Formula & Space group & System & Functional & Remark & Result & experiment \\
\hline
Zr2Sn & P4/nmm & - & DFT-HSE06 & - & theoretical band-gap energy 0.00 eV & - \\
Ca$_{2}$ScAgO$_{4}$ & #123 & - & DFT-HSE06 & - & E$_{f}$ -2.48 eV atom⁻¹ & - \\
stishovite (silicon(IV) oxide) & - & - & DFT (LDA) & doubtful: it includes the strain energy of another functional's geometry & E − E(P3121) 3.20 meV atom⁻¹ & - \\
MgZnGeO$_{4}$ & #74 & - & DFT-PBEsol & - & mean atomic volume 10.3 Å^3/atom & - \\
PbHg$_{2}$Zn$_{2}$Se$_{5}$ & #119 & - & DFT-PBEsol & - & E$_{f}$ -0.36 eV atom⁻¹ & - \\
TaMn$_{4}$Os & #216 & - & WC & - & mean atomic volume 12.1 Å^3/atom & - \\
Mg3ZnO4 & C2/m & +1.6% biaxial strain in the (010) plane & SCAN0 & - & theoretical band-gap energy 6.16 eV & - \\
Ca2HgO3 & R-3m & - & DFT-PBEsol & - & min. optical phonon freq. at Γ (imag. as negative) 97.91 cm⁻¹ & - \\
Al$_{3}$Ga$_{2}$P$_{3}$Se$_{3}$ & #25 & - & HSEsol & - & CBM effective mass 0.37 m0 & - \\
Ta$_{2}$C (ditantalum carbide) & #227 & - & DFT-r2SCAN & - & E$_{f}$ -0.54 eV atom⁻¹ & Ta2C (P-3m1): formation enthalpy -47.2 kcal/mol, or -0.682 eV/atom (298 K) \\
C54 titanium disilicide & - & -1.2% uniaxial strain along [001] & DFT-r2SCAN & doubtful & strain energy per atom 2.575 meV atom⁻¹ & - \\
Sr$_{2}$AuP & #225 & - & DFT-PBEsol & - & min. optical phonon freq. at Γ (imag. as negative) 74.01 cm⁻¹; birefringence (n$_{e}$ − n$_{o}$) 0.000 & - \\
MgTe & F-43m & +1% uniaxial strain along [001] & PBEsol+D3(BJ)-ATM & - & mean atomic volume 32.3 Å^3/atom & unstrained MgTe (P63mc): volume 33.00 Å³/atom (diffraction) \\
CdSn$_{4}$Se$_{5}$ & #87 & - & DFT-PBEsol & - & Hill-averaged shear modulus G$_{H}$ 24.99 GPa; modulus of elasticity (Hill average) 65.16 GPa; stiffness matrix element C11 114.1 GPa; stiffness matrix element C12 40.91 GPa; stiffness matrix element C13 15.07 GPa; stiffness matrix element C33 128.3 GPa & - \\
Na$_{2}$GaAlO$_{4}$ & #82 & - & DFT-r2SCAN & - & m$_{h}$* (harmonic average over directions) 2.852 m0 & - \\
TiV$_{2}$MoO$_{6}$ & #146 & - & DFT-PBEsol & - & min. optical phonon freq. at Γ (imag. as negative) 156.8 cm⁻¹ & - \\
Fr2CuF5 & P4/mmm & - & DFT-PBEsol & doubtful & E$_{f}$ -2.12 eV atom⁻¹ & - \\
Ni4AuIn3 & P4/mmm & - & HSE12s+SOC & - & density of states N(E) averaged over approximately E$_{F}$ ± 0.2 eV 0.333 states/eV per atom & - \\
ordered Mg$_{0.2}$Zn$_{0.8}$Te & #119 & - & DFT (LDA) & - & mean atomic volume 28.1 Å^3/atom & - \\
Ca$_{2}$GeSiN$_{4}$ & #82 & - & DFT-r2SCAN & - & low-frequency dielectric constant 14.6 & - \\
AgGaSTe & #9 & - & DFT-r2SCAN & - & mean atomic volume 25.8 Å^3/atom & - \\
BaCaAg$_{2}$As$_{2}$ & #164 & +2% biaxial strain in the (11-20) plane & BEEF-vdW & - & strain energy per atom 4.908 meV atom⁻¹; mean biaxial stress (tension positive) 1.503 GPa & - \\
AuCoP & #129 & on the lattice of RhCoP & PBEsol+SOC & - & theoretical band-gap energy 0.00 eV & - \\
Al2Te3 & Cc & at 2 GPa & DFT-r2SCAN & without LO-TO splitting & highest Γ-point phonon frequency 370 cm⁻¹ & - \\